DFT results

We ran r2SCAN+rVV10 on AgGa<sub>4</sub>P<sub>3</sub>Se<sub>2</sub> [R3m, rhombohedral] and found that its volume is 21.9 Å³/atom.

We ran r2SCAN+rVV10 on NiSn<sub>2</sub>Te<sub>3</sub> [Pc, monoclinic] and found that its volume is 27.1 Å³/atom.

When pilsenite (Bi4Te3) [R-3m] is calculated with r2SCAN+rVV10, the volume is 34.6 Å³/atom. As measured, it has a volume of 34.22 Å³/atom (diffraction).

We ran r2SCAN on N<sub>4</sub>SiWZn [R3, rhombohedral] and found that its volume is 13.0 Å³/atom.